Simulation summary

Li3As (lithium arsenide) (Fm-3m, #225) by PW91 -> volume 14.6 Å³ per atom [experiment: Li3As (P63/mmc): volume = 16.27 Å³/atom (diffraction)]
Cr4TaCN4 (P3m1, #156) by DFT (PBE) -> volume 8.8 Å³ per atom